Calculated properties

| crystal | space group | case | method | remark | result | measured |
|---|---|---|---|---|---|---|
| Ga1 Hf1 Zn2 | F222 | - | rMS-RPBEl | - | mean atomic volume 16.6 A^3/atom | - |
| Pd7Sn | Fm-3m | - | MACE-MPA-0 (machine-learned potential) | - | Hill shear modulus 43.63 GPa; VRH Young's modulus 118.9 GPa; elastic stiffness constant C11 174.6 GPa; elastic stiffness constant C12 128.9 GPa; elastic stiffness constant C44 67.18 GPa; Poisson's ratio from the Hill-averaged bulk and shear moduli 0.362 | - |
| Au2 Ti5 W1 | P-4m2 | - | DFT-HSE06 | - | ΔHf -0.25 eV per atom | - |
| Ge1 In3 | I4/mmm | - | DFT-PBEsol | - | mean atomic volume 23.6 A^3/atom | - |
| Na6 S2 Se1 | I4/mmm | - | PBEsol+U | - | electron effective mass m* 0.26 m0 | - |
| L10 FePt | P4/mmm | - | EAM (force field) | - | mean atomic volume 12.8 A^3/atom | volume = 13.80 Å³/atom (diffraction) |
| Ni1 Si1 | P213 | at the lattice parameters of NiGe | MVS | doubtful: the average over energy may be far from the value at the Fermi level itself, and can even change the other way | density of states within about 0.2 eV of the Fermi energy 0.370 states/eV per atom | - |
| N2 O8 Sn1 Sr1 | C2/m | - | SevenNet-l3i5 (machine-learned potential) | without LO-TO splitting | maximum zone-center phonon frequency (no LO-TO splitting) 1167 1/cm | - |
| Al1 O3 Y1 | Pnma | - | r2SCAN+D3(BJ) | - | computed VBM–CBM gap 6.27 eV | - |
| B1 P1 | P-6m2 | - | DFT-r2SCAN | - | density 3.341 g/cm³; average nearest-neighbor distance 2.183 angstrom; unit cell dimension a 3.031 angstrom; c 2.610 angstrom; shortest interatomic distance involving B 2.183 angstrom | B1 P1 (F-43m): density = 2.9 g/cm³ |
| Y2InSbO7 | Ama2 | on the lattice of Y2InBiO7 | DFT-PBEsol | - | ε(0) 21.7 | - |
| Al4 As2 P1 Sb1 | I-4 | - | DFT-r2SCAN | - | ΔHf -0.54 eV per atom | - |
| Ga5 In1 Sb7 Tl1 | R3m | - | DFT-PBEsol | without LO-TO splitting | maximum zone-center phonon frequency (no LO-TO splitting) 211 1/cm | - |
| Al1 In1 O6 Sc2 | P21/c | - | r2SCAN0+SOC | - | computed lowest direct bandgap 7.248 eV | - |
| LaSc2NSe2 | P-3m1 | - | WC | - | mean atomic volume 18.5 A^3/atom | - |
| In1 Mg2 Ta1 | P4/mmm | - | SOGGA11 | without LO-TO splitting | maximum zone-center phonon frequency (no LO-TO splitting) 273 1/cm | - |